{"compound": "Pb2SeTe", "space_group": "R-3m, #166", "system": "-3% biaxial strain in the (0001) plane", "method": "GFN1-xTB (tight binding)", "remark": "without LO-TO splitting", "highest Γ-point phonon frequency [cm⁻¹]": 193}
{"compound": "Li4Cl3Br", "space_group": "Pm-3m, #221", "system": "+2.4% biaxial strain in the (001) plane, other dimensions held", "method": "PET-OMat-S (machine-learned potential)", "remark": "without LO-TO splitting", "highest Γ-point phonon frequency [cm⁻¹]": 278}
{"compound": "AlGaPAs", "space_group": "R3m, #160", "system": "-2% uniaxial strain along [0001]", "method": "HSE06", "remark": "without LO-TO splitting", "highest Γ-point phonon frequency [cm⁻¹]": 446}
{"compound": "ScBrI2", "space_group": "P21/m, #11", "method": "PBEsol", "remark": "without LO-TO splitting", "highest Γ-point phonon frequency [cm⁻¹]": 255}
{"compound": "K2GeCl6", "space_group": "I4/m, #87", "system": "+3% shear strain between [100] and [001]", "method": "r2SCAN", "remark": "without LO-TO splitting", "highest Γ-point phonon frequency [cm⁻¹]": 315}
{"compound": "TaSi2 (tantalum disilicide)", "space_group": "Cmcm, #63", "system": "on the lattice of ZrSi2", "method": "r2SCAN", "remark": "without LO-TO splitting", "highest Γ-point phonon frequency [cm⁻¹]": 352}
{"compound": "AgNCO", "space_group": "Cmcm, #63", "system": "+1.6% biaxial strain in the (010) plane, other dimensions held", "method": "MACE-MPA-0+D3(BJ) (machine-learned potential)", "remark": "without LO-TO splitting", "highest Γ-point phonon frequency [cm⁻¹]": 2027}
{"compound": "Lu2AsTe", "space_group": "R-3m, #166", "method": "r2SCAN", "remark": "without LO-TO splitting", "highest Γ-point phonon frequency [cm⁻¹]": 202}
{"compound": "WC-type molybdenum mononitride", "space_group": "P-6m2, #187", "system": "+2.25% shear strain between [1-100] and [11-20]", "method": "PBEsol", "remark": "without LO-TO splitting", "highest Γ-point phonon frequency [cm⁻¹]": 516}
{"compound": "wurtzite InSb", "space_group": "P63mc", "system": "+3% shear strain between [0001] and [1-100]", "method": "SevenNet-0 (machine-learned potential)", "remark": "without LO-TO splitting", "highest Γ-point phonon frequency [cm⁻¹]": 154, "experimental value": "unstrained InSb (zinc blende, F-43m): highest zone-centre phonon 180 cm⁻¹ (Raman spectroscopy)"}
{"compound": "ScEu4Ba", "space_group": "P4/mmm, #123", "method": "r2SCAN", "remark": "without LO-TO splitting", "highest Γ-point phonon frequency [cm⁻¹]": 145}
{"compound": "GaAl2As3", "space_group": "R3, #146", "method": "r2SCAN+D3(BJ)", "remark": "without LO-TO splitting", "highest Γ-point phonon frequency [cm⁻¹]": 368}
{"compound": "In3BO3", "space_group": "P63/m, #176", "method": "MACE-MPA-0+D3(BJ) (machine-learned potential)", "remark": "doubtful: it relaxed to a cell whose proportions differ from the given one's by over 8%; without LO-TO splitting", "highest Γ-point phonon frequency [cm⁻¹]": 1099}
{"compound": "MoLaRa2O6", "space_group": "Fm-3m, #225", "method": "PBEsol", "remark": "without LO-TO splitting", "highest Γ-point phonon frequency [cm⁻¹]": 751}
{"compound": "VLiNaKTe4", "space_group": "I-4, #82", "method": "SevenNet-l3i5 (machine-learned potential)", "remark": "without LO-TO splitting", "highest Γ-point phonon frequency [cm⁻¹]": 319}
{"compound": "PtTa", "space_group": "Pmma, #51", "system": "-2% uniaxial strain along [001]", "method": "PBEsol", "remark": "without LO-TO splitting", "highest Γ-point phonon frequency [cm⁻¹]": 181}
{"compound": "MoHfS3Te", "space_group": "P3m1, #156", "system": "at 4 GPa", "method": "rVV10", "remark": "without LO-TO splitting", "highest Γ-point phonon frequency [cm⁻¹]": 422}
{"compound": "ZrSc2CaO6", "space_group": "R3, #146", "system": "at 2.5 GPa", "method": "r2SCAN", "remark": "without LO-TO splitting", "highest Γ-point phonon frequency [cm⁻¹]": 673}
{"compound": "o-hafnium oxide", "space_group": "Pca21, #29", "method": "MACE-MPA-0 (machine-learned potential)", "remark": "without LO-TO splitting", "highest Γ-point phonon frequency [cm⁻¹]": 703, "experimental value": "HfO2 (P21/c): highest zone-centre phonon 773 cm⁻¹ (Raman scattering)"}
{"compound": "SnTe (tin telluride)", "space_group": "R-3m, #166", "method": "r2SCAN+rVV10", "remark": "without LO-TO splitting", "highest Γ-point phonon frequency [cm⁻¹]": 170}
{"compound": "K2RbH3", "space_group": "Immm, #71", "method": "PBEsol", "remark": "without LO-TO splitting", "highest Γ-point phonon frequency [cm⁻¹]": 871}
{"compound": "Ga2Al4P5As", "space_group": "P3m1", "method": "r2SCAN+D3(BJ)", "remark": "without LO-TO splitting", "highest Γ-point phonon frequency [cm⁻¹]": 483}
{"compound": "Nb2B", "space_group": "R-3m, #166", "method": "PET-OMAD-S (machine-learned potential)", "remark": "without LO-TO splitting", "highest Γ-point phonon frequency [cm⁻¹]": 842}
{"compound": "AgCu2I4", "space_group": "P-42m", "system": "-2.4% biaxial strain in the (001) plane", "method": "GFN1-xTB (tight binding)", "remark": "without LO-TO splitting", "highest Γ-point phonon frequency [cm⁻¹]": 198}